Computed values

Calculations on NbMnP (Pnma) with PBE yield a mean atomic volume of 13 Å^3/atom.
Calculations on SrNiTeO6 (R3) with r²SCAN+U yield a mean atomic volume of 14 Å^3/atom.
Calculations on As1 Rh2 Se3 (P2_1) with r²SCAN+rVV10 yield a mean atomic volume of 18 Å^3/atom.
Calculations on Mn2Fe2GaN5 (C2) with r2SCAN yield a mean atomic volume of 11 Å^3/atom.
Calculations on B1 N5 Sr2 (P2/m) with r2SCAN yield a mean atomic volume of 17 Å^3/atom.
Experiment gives PdCl2 (Pnnm) a volume of 23.33 Å³/atom (diffraction). Calculations on PdCl2 (Cccm) with r²SCAN+rVV10 yield a mean atomic volume of 22 Å^3/atom.
With r2SCAN, we obtain for Al8 Fe4 Ni1 (I4/mmm) a mean atomic volume of 12 Å^3/atom.
Experiment gives ZrOS (P213) a volume of 15.40 Å³/atom (diffraction). Calculations on ZrOS (P3m1) with r²SCAN+D4 yield a mean atomic volume of 17 Å^3/atom.